Calculations on monoclinic Ca2Bi2Te3SeBr2 [Cm] with PET-OMat-S+D3(BJ) (machine-learned potential) yield a volume of 33.5 A^3/atom.
With r2SCAN+SOC, we obtain for a neutral Ti-on-Si antisite in TiPtSi [P63mc] (36-atom cell, from the pure elements) an E_f of 1.99 eV.
With r²SCAN, we obtain for the Z-phase NbCrN (101) surface (11.1 Å thick layer) a density of states N(E) averaged over approximately E_F ± 0.2 eV of 0.484 states/eV per atom.
Calculations on the hexagonal YbCuBi (10-10) surface [P63mc] (15.9 Å thick layer) with MACE-MPA-0 (machine-learned potential) yield a surface energy per unit area of 0.84 J/m².
Calculations on a Sb dopant on a Mg site (SbMg) in cubic Mg6TiO8 [Fm-3m] (1 of 24 replaced) with r²SCAN yield a max. atomic spin moment m_s of 0.295 Bohr magnetons.
Calculations on a Co dopant on a Ni site (CoNi) in CdI2-type NiO2 (1 of 18 replaced) with r2SCAN+rVV10 yield a net spin magnetization integrated over the cell of 1 Bohr magnetons and a max. atomic spin moment m_s of 0.838 Bohr magnetons.
With HSE, we obtain for a neutral Ar interstitial in BaHf4S8 [R-3m] (26-atom cell) a density of states N(E) averaged over approximately E_F ± 0.4 eV of 0.278 states/eV per atom.
With GGA-PBEsol, we obtain for the monoclinic W5Ag2 (110) surface [C2/m] (13.1 Å thick layer) a vacuum work function of 4.65 eV.
With TASK, we obtain for a Bi dopant on a Sn site (BiSn) in A15 Ta3Sn (doped with 25% bismuth) a density of states N(E) averaged over approximately E_F ± 0.4 eV of 0.773 states/eV per atom.
Calculations on a thin film exposing the (001) face of CaCrO3 (thickness ≈ 8 Å) with MVS (remark: not the ground state) yield a density of states N(E) averaged over approximately E_F ± 0.2 eV of 0.547 states/eV per atom, a spin polarisation near the Fermi level of 100 % and a max. atomic spin moment m_s of 2.491 Bohr magnetons.
Calculations on Cr2Rh3 [I4/mmm] with GGA-PBEsol yield a density of states N(E) averaged over approximately E_F ± 0.2 eV of 0.968 states/eV per atom, an isotropic shear modulus μ (Hill approximation) of 155.1 GPa, a Young's modulus (Voigt–Reuss–Hill average) of 394.0 GPa, a C11 of 569.5 GPa, a C12 of 88.16 GPa and a C13 of 199.9 GPa.
With HSE, we obtain for the hexagonal PbSe (11-20) surface [P63/mmc] (4.2 Å thick layer) a calculated bandgap of 1.82 eV. When bulk PbSe (phase not stated) is measured, the band gap is 0.27 eV (bulk).
With HSE, we obtain for a neutral Cd vacancy (VCd) (site 1 of 3) in tetragonal Cd5Se3Te2 [I-4m2] (supercell of 30 atoms) a calculated largest eigenvalue gap in the neighborhood of the Fermi level of 1.585 eV and a calculated E_gap (HOMO-LUMO) of 1.585 eV. In the lab, CdSe0.6Te0.4 (hexagonal, P63mc) shows a band gap of 1.55 eV (film, optical absorption).
With r²SCAN, we obtain for monoclinic Ru4Ag2CuNi5 [Cm] a calculated bandgap of 0.00 eV.
Calculations on the (100) surface of SrY4Se5 [C2/m] (11.8 Å film) with GGA-PBEsol yield a vacuum work function of 3.39 eV.
With vdW-DF2, we obtain for a two-dimensional crystal of monoclinic PtS2Cl2 [C2/m] (number of layers: 1) (remark: doubtful: it includes the strain energy of another functional's geometry) a formation energy per atom of -0.38 eV/atom.
With DFT-LDA, we obtain for a neutral Ta-on-W antisite in Ta2WMoC4 [P3m1] (32-atom cell) a density of states N(E) averaged over approximately E_F ± 0.4 eV of 0.540 states/eV per atom.
With DFT-LDA, we obtain for the (101) surface of Rh5Cu [P4/mmm] (10.4 Å film) a density of states N(E) averaged over approximately E_F ± 0.2 eV of 1.478 states/eV per atom.
Calculations on the tetragonal Ir8Cu (100) surface [I4/mmm] (16.2 Å thick layer) with HISS (remark: doubtful: it includes the strain energy of another functional's geometry) yield a surface energy per unit area of 3.36 J/m².
Calculations on the tetragonal Ta4Nb4Mo (110) surface [I4/mmm] (13.8 Å thick layer) with HSE (remark: doubtful: it includes the strain energy of another functional's geometry) yield a surface energy per unit area of 2.40 J/m².
Calculations on the tetragonal Fe5Co4 (110) surface [I4/mmm] (5.9 Å thick layer) with GGA-PBEsol yield a magnetic moment of 2.26 μB/atom.
With EAM (force field), we obtain for tetragonal Fe4Pd4Ni [I4/mmm] a volume of 13.1 A^3/atom.
With GGA-PBEsol, we obtain for a neutral Ni vacancy (VNi) (next to 4 B, 4 Fe and 7 Ni) in monoclinic FeNi3B2 [C2] (supercell of 36 atoms) a density of states N(E) averaged over approximately E_F ± 0.4 eV of 0.701 states/eV per atom, a spin polarisation near the Fermi level of -22.62 %, a net spin magnetization integrated over the cell of 13.17 Bohr magnetons and a max. atomic spin moment m_s of 2.179 Bohr magnetons.
Calculations on triclinic AgCuS6 [P-1] with r2SCAN+D3(BJ) yield a density of states N(E) averaged over approximately E_F ± 0.4 eV of 0.285 states/eV per atom.